Computed values

## α-quartz germania
HSE06 results
ω of the strongest Raman line (ω > 50 cm⁻¹, HSE06): 431 cm^-1
HSE06 differential Raman cross section per unit volume of the most intense peak above 50 cm⁻¹: 192.5 10⁻⁹ per cm and steradian
total Raman scattering efficiency above 50 cm⁻¹ (HSE06, LO modes excluded): 281.5 10⁻⁹ per cm and steradian
fraction of the total integrated Raman intensity in the strongest peak (HSE06): 68 %
maximum phonon frequency ω_max at Γ (HSE06, no NAC): 971 cm^-1
experiment: highest zone-centre phonon = 960 cm⁻¹ (Raman)

## PtSnTe (Pca21, #29)
r2SCAN+rVV10 results
mass per unit volume: 10.59 g/cm³
formation energy with respect to competing phases: -100 meV per atom
cohesive energy per atom: 4.61 eV per atom

## Ru2TaGe (I4/mmm, #139)
r²SCAN results
net spin moment: 0.0 μB per atom

## W2ReFeB3 (Cmcm, #63)
r²SCAN results
remark: the magnetic order is undecided
largest atom-resolved magnetic moment: 1.42 μ_B
magnetic polarization J: 0.21 T
magnitude of the spin polarisation of the Fermi-level density of states: 11 %
ferromagnetic stabilization energy relative to the lowest competing magnetic order: 4 meV per magnetic atom

## Y6NiCuGe4 (P2/c, #13)
r²SCAN results
mass per unit volume: 5.84 g/cm³
formation energy with respect to competing phases: 93 meV per atom
cohesive energy per atom: 4.83 eV per atom
electronic DOS g(E_F): 0.63 per eV per atom

## Cd4AlCrO(BF4)4F11 (P1, #1)
r2SCAN+rVV10 results
net spin moment: 0.0 μB per atom

## Na4Li2RhSb4 (P4/mnc, #128)
r2SCAN+rVV10 results
volume per atom: 22 Å^3/atom

## NiMo2O7 (P-1)
r2SCAN+U+rVV10 results
bulk modulus B_0: 59 GPa

## La9Gd3OCl34 (Pm, #6)
an estimate of Ce³⁺'s light (r2SCAN+U ΔSCF and a learned potential's force constants, scaled to measurement) results
predicted energy of the 5d–4f luminescence of Ce³⁺: 3.49 eV

## CaCo2Si2 (1 0 3) (I4/mmm, #139), non-spin-polarized
r²SCAN results
surface energy: 1.6 J m⁻²

## PbMn4O7(SeO3) (P1, #1)
r2SCAN+U+rVV10 results
volume per atom: 13 Å^3/atom

## Ta11TcGe24 (C2)
r²SCAN results
net spin moment: 0.0 μB per atom

## Ti2BeAl (P4/mmm), (110) surface
r²SCAN results
vacuum work function: 3.9 eV

## Na2MgSnSe4 (I-42m, #121)
r2SCAN+rVV10 results
heat of formation: -1.0 eV per atom

## Na7CuCl8 (Fm-3m, #225)
the study of doping limits (r2SCAN+rVV10, against HSE06's band edges) results
CBM energy minus n-type Fermi-level pinning energy: 3.66 eV

## Na8Sn4O11 (P1, #1)
r²SCAN results
shear elastic modulus: 49 GPa
tensile modulus: 122 GPa

## TiNb15Co16Ge12Si4 (I-43m)
r²SCAN results
volume per atom: 15 Å^3/atom

## TaO(AsO4) (Pca21, #29)
HSE06 results
calculated band gap: 5.4 eV

## CdZnTe2 (P-4m2)
HSEsol results
heat of formation: -0.6 eV per atom

## YAsS (Cmce, #64)
r2SCAN+rVV10 results
heat of formation: -1.8 eV per atom

## Sc2CoIn8 (P4/mmm)
r²SCAN results
net spin moment: 0.0 μB per atom

## HgPd2Te6 (R-3, #148)
r2SCAN+rVV10 results
bulk modulus B_0: 62 GPa

## Li2Sr2Sn2Te5 (P-3m1, #164)
G₀W₀@r2SCAN (with r2SCAN's spin-orbit coupling added) results
calculated E_g^dir (G0W0+SOC): 1.23 eV
calculated E_g,dir − E_g (G0W0+SOC): 0.00 eV

## ZnSCl2 (C2, #5)
PBE0 results
calculated E_g (direct): 4.87 eV
mass per unit volume: 1.98 g/cm³
formation energy with respect to competing phases: 5 meV per atom